Simulation summary

We ran r2SCAN+U on Ni23RuO24 (#164) and found that its bulk modulus is 214 GPa.
When MnSc14HfO24 (#2) is calculated with PBE0, the calculated band gap is 4.7 eV.
We ran r2SCAN+rVV10 on spinel HgAl2S4 and found that its calculated band gap is 1.8 eV.
When monoclinic Gd2O3 is calculated with DFT-HSE06, the calculated least direct gap is 5.52 eV. In the lab, Gd2O3 (C2/m) shows an optical gap of 5.1 eV (roughly, at an unstated temperature, by electron energy-loss spectroscopy, on a thinned polycrystal).
When Cs2Ba2SrO4 (#164) is calculated with DFT-HSE06, the calculated least direct gap is 2.79 eV and the calculated band gap with spin-orbit coupling is 2.55 eV.
When the (111) surface plane of Mn8CoNi3Al4 (#215) is calculated with DFT-r2SCAN, the surface energy is 2.0 J/m2.
When Ti4GaC2 (#166) is calculated with DFT-r2SCAN, the shear modulus is 42 GPa and the Young's modulus is 112 GPa.
When Ti4CoBe3 (#166) is calculated with DFT-r2SCAN, the largest atomic moment is 1.52 μB, the magnetisation is 0.00 T, the size of the spin polarisation at Fermi level is 0.00 % and the lead of parallel spins over the best other order is -7 meV per magnetic atom.
We ran DFT-r2SCAN on the (01-11) surface plane of Zr2O2Te (#164) and found that its surface energy is 0.3 J/m2.
We ran r2SCAN+rVV10 on Ag2CdSnSe3S (#8) and found that its net moment is 0.0 μB/atom.
We ran DFT-r2SCAN on GdTiNbO6 (P21/c) and found that its largest atomic moment is 6.87 μB, its magnetisation is 0.00 T and its lead of parallel spins over the best other order is -1 meV per magnetic atom.
When Nd6ScMg22 (#160) is calculated with DFT-r2SCAN, the bulk modulus is 41 GPa.
When the (001) surface plane of ZrVN (#129) is calculated with DFT-r2SCAN, the surface energy is 1.5 J/m2.
When the (10-110) surface plane of Hf3Ta2C5 (#166) is calculated with DFT-r2SCAN, the adsorption energy of H by r2SCAN is -0.24 eV.
We ran DFT-r2SCAN on Ti3PtN (#221) and found that its density is 8.62 g/cm³, its energy above competing phases is 18 meV/atom, its cohesive energy is 6.24 eV/atom and its states at Fermi level is 0.45 per eV per atom.
When the (0001) surface plane of NaSnN (#186) is calculated with r2SCAN+rVV10 (remark: may be polar), the surface energy is 0.9 J/m2.
When W4AlC3 (P63/mmc) is calculated with DFT-r2SCAN, the energy of formation is 0.0 eV/atom.
When CaPb2Bi2 (#166) is calculated with DFT-r2SCAN, the volume is 35 Å³/atom.
When Sc9Hf8Co15 (#225) is calculated with DFT-r2SCAN, the shear modulus is 67 GPa and the Young's modulus is 171 GPa.
We ran the study of doping limits (r2SCAN+rVV10, against HSE06's band edges) on Hg5In2S8 (#119) and found that its p-type doping limit above the valence-band top is 0.97 eV and its n-type doping limit below the conduction-band bottom is -0.29 eV.
We ran a learned potential, on slabs that it relaxed and DFT didn't on V28O43 (#3) and found that its mean surface energy of the equilibrium shape, from slabs that a learned potential relaxed and DFT didn't is 0.89 J/m², its share of the equilibrium shape on its main form of face, from slabs that a learned potential relaxed and DFT didn't is 62 %, its flatness of the equilibrium shape, from slabs that a learned potential relaxed and DFT didn't is 2.99, its elongation of the equilibrium shape, from slabs that a learned potential relaxed and DFT didn't is 1.03 and its sphericity of the equilibrium shape, from slabs that a learned potential relaxed and DFT didn't is 0.72.
We ran DFT-r2SCAN on SrSi2S5 (#167) and found that its density is 2.65 g/cm³, its energy above competing phases is -6 meV/atom and its cohesive energy is 4.47 eV/atom.
We ran r2SCAN+U+rVV10 on Na5Fe6O12 (#2) (remark: the magnetic order is undecided) and found that its net moment is 0.4 μB/atom.
We ran DFT-HSE06 on normal spinel MgAl2O4 and found that its calculated least direct gap is 7.24 eV.